bismuth oxyselenide (Bi₂O₂Se) in No. 139 (+1.5% uniaxial deformation along [100], cell otherwise fixed) was studied in PBEsol+D3(BJ), where its calculated VBM–CBM gap equals 0.24 eV.

Within HSE, In₃AlP₃As in No. 156 (-2.25% (0001) biaxial strain) is found to have a calculated VBM–CBM gap of 1.34 eV.

Within GGA-PBEsol, Cs₃Ag₂I in No. 123 (+3% uniaxial deformation along [100], cell otherwise fixed) is found to have a calculated VBM–CBM gap of 0.17 eV.

Zr₃PtPdNiAl₃ in No. 190 was studied in HSE, where its calculated VBM–CBM gap equals 0.00 eV.

Within GGA-PBEsol, Cr5W4 in P-3m1 (on the lattice of V5W4) is found to have a calculated VBM–CBM gap of 0.00 eV.

HfMoZr₂Si₄ in No. 47 (with the lattice vectors of HfMoW₂Si₄) was studied in HSE, where its calculated VBM–CBM gap equals 0.00 eV.

stannite Cu₂HgSiTe₄ (at p = 4 GPa) was studied in HSE, where its calculated VBM–CBM gap equals 0.96 eV.

PdCu₂Al₃ in No. 123 (+1.6% (001) biaxial strain) was studied in HSE, where its calculated VBM–CBM gap equals 0.00 eV.

Within GGA-PBEsol, Y₄SeTe₅ in No. 12 is found to have a calculated VBM–CBM gap of 0.00 eV.

2H-gallium(III) antimonide (with the lattice vectors of AlSb) was studied in GGA-PBEsol, where its calculated VBM–CBM gap equals 0.00 eV. In the lab, GaSb (P63mc) shows a band gap of 0.84 eV (nanostructure, monochromated valence EELS onset).

Ru₃Ni₂Al₅ in No. 10 (-0.75% (001) biaxial strain) was studied in r²SCAN, where its calculated VBM–CBM gap equals 0.00 eV.

BaAg2Ge2 in I4/mmm (+1.6% uniaxial strain along [100]) was studied in GGA-PBEsol, where its calculated VBM–CBM gap equals 0.00 eV.

Within mBEEF, BaPd₂Al₅ in No. 71 is found to have a calculated VBM–CBM gap of 0.00 eV.

Within PBEsol+DMFT, TiMoCo₃Pt₃ in No. 115 (-1.5% (001) biaxial strain) is found to have a calculated VBM–CBM gap of 0.00 eV.

Within r²SCAN, Zn₄TeSSe₂ in No. 1 is found to have a calculated VBM–CBM gap of 1.35 eV.

Within HSE12, CaHfN₂O₈ in No. 147 is found to have a calculated VBM–CBM gap of 5.93 eV.

Ba₂LaNbO₆ in No. 12 (uniaxial [010] strain of +1.5%) was studied in B1WC, where its calculated VBM–CBM gap equals 4.49 eV.

TaRu₄Au in No. 216 (with the lattice vectors of TaFe₄Au) was studied in HSE, where its calculated VBM–CBM gap equals 0.00 eV.

Within HSE06+D3(BJ), In₄Ga₄Se₇Te in No. 156 is found to have a calculated VBM–CBM gap of 0.91 eV.

Within HSE, sodium chromate(VI) (Na₂CrO₄) in No. 148 (-0.5% (0001) biaxial strain) is found to have a calculated VBM–CBM gap of 4.40 eV.

NbWS₂Se₂ in No. 6 (+1.6% (001) biaxial strain) was studied in rev-vdW-DF2, where its calculated VBM–CBM gap equals 0.00 eV.

ruthenium tetraoxide (RuO₄) in No. 15 (+1% (001) biaxial strain) was studied in DD-r²SCANH, where its calculated VBM–CBM gap equals 4.74 eV.

Ba₂Ag₄InPb₃ in No. 115 was studied in HSE03, where its calculated VBM–CBM gap equals 0.00 eV.

Within HSE, KNbO3 in Pm-3m is found to have a calculated VBM–CBM gap of 2.87 eV.

Within HLE17, MoIr₃Co₂ in No. 187 (with the lattice vectors of MoCu₃Co₂) is found to have a calculated VBM–CBM gap of 0.00 eV.

CdLaAu2Zn2 in P-3m1 (+2.25% uniaxial strain along [11-20]) was studied in r²SCAN, where its calculated VBM–CBM gap equals 0.00 eV.

GaBN₂ in No. 160 was studied in QSGW, where its calculated VBM–CBM gap equals 4.81 eV.

Ag2CdSiS3Te in Cm was studied in HSE, where its calculated VBM–CBM gap equals 1.56 eV.

In2AlPAs2 in Pm was studied in r²SCAN-L, where its calculated VBM–CBM gap equals 0.75 eV.

Mg₂V₃O₈ in No. 12 (+3% biaxial strain parallel to (001), zero out-of-plane strain) was studied in HSE, where its calculated VBM–CBM gap equals 2.06 eV.

PbH₃BrClF in No. 62 (at p = 1 GPa) was studied in HSE06+D3(BJ), where its calculated VBM–CBM gap equals 4.01 eV.

Within DD-r²SCANH, H₄Hg₂N₂BrCl in No. 25 is found to have a calculated VBM–CBM gap of 4.44 eV.